DFT results

compound, symmetry, case, theory, remark, mean atomic volume [Å^3/atom], experiment
Sn2GeSiO8, I-4, -, GGA-PBE, -, 10.5, -
SiC (silicon carbide), P3m1, +1.2% biaxial strain parallel to (10-10), GGA-PBEsol, -, 10.5, unstrained SiC (R3m): volume = 10.33 Å³/atom (diffraction)
Rh (rhodium), -, -, r²SCAN, -, 13.8, volume = 13.75 Å³/atom (diffraction)
AlBN2, Cm, +0.5% biaxial strain parallel to (001), PET-OMat-S (machine-learned potential), -, 8.9, -
Zr4Al3C6, P6_3/mmc, "ε_[11-20] = +2%, uniaxial", GGA-PBEsol, -, 12.3, -
Hf3Co2Si3, Cmcm, -1% biaxial strain parallel to (001), PET-MAD-S 1.6 (machine-learned potential), -, 14.7, -
ordered Mg0.6Zn0.4S, Immm, -, MACE-MPA-0 (machine-learned potential), -, 17.3, -
CdHg3SeTe3, Pmm2, -, GGA-PBEsol, -, 33.0, -
Dy3AlN, Pm-3m, -, GGA-PBEsol, -, 21.1, -
In (indium), I4/mmm, P = 4 GPa, WC, doubtful: it relaxed to a cell whose proportions differ from the given one's by over 8%, 23.9, In (I4/mmm) at ambient pressure: volume = 26.02 Å³/atom (diffraction)
SnF2 (stannous fluoride), P4_2/mnm, -, GGA-PBEsol, doubtful, 18.9, SnF2 (P212121): volume = 18.11 Å³/atom (diffraction)
Fe (iron), Fm-3m, -, GGA-PBE, doubtful, 10.3, Fe (Im-3m): volume = 11.78 Å³/atom (diffraction)
NbWO5, I4mm, P = 20 GPa, r²SCAN+rVV10, -, 13.4, -
MgSnSSe, R3m, -, PET-OMat-S (machine-learned potential), -, 23.1, -
ordered Sn0.25Ge0.75C, P3m1, -, GGA-PBEsol, -, 12.9, -
RuSi2, Fm-3m, -, SevenNet-l3i5 (machine-learned potential), -, 15.3, -
ZrMo2Cr, P2/m, -, GGA-PBE, -, 16.2, -
TaC (tantalum carbide), F-43m, -, r²SCAN, -, 14.0, TaC (Fm-3m): volume = 11.04 Å³/atom (diffraction)
CoNiC2O6, R-3, -, PET-OMat-S (machine-learned potential), -, 9.5, -
PtCuAl3, P3m1, +2% biaxial strain parallel to (0001), GGA-PBE, -, 16.3, -
Al4Zr2C5, R-3m, +1.5% biaxial strain parallel to (0001), DFT-LDA, -, 11.8, unstrained Al4Zr2C5 (R3m): volume = 11.86 Å³/atom (diffraction)
LiBiGe2O6, P4/mmm, P = 3 GPa, r²SCAN, -, 10.4, -
TiMo, Cmmm, "ε_[001] = +2%, uniaxial", MACE-MPA-0 (machine-learned potential), -, 16.1, -
HfZr2TiO8, Cmm2, -1.5% biaxial strain parallel to (001), PET-OMAD-S+D3(BJ) (machine-learned potential), -, 11.6, -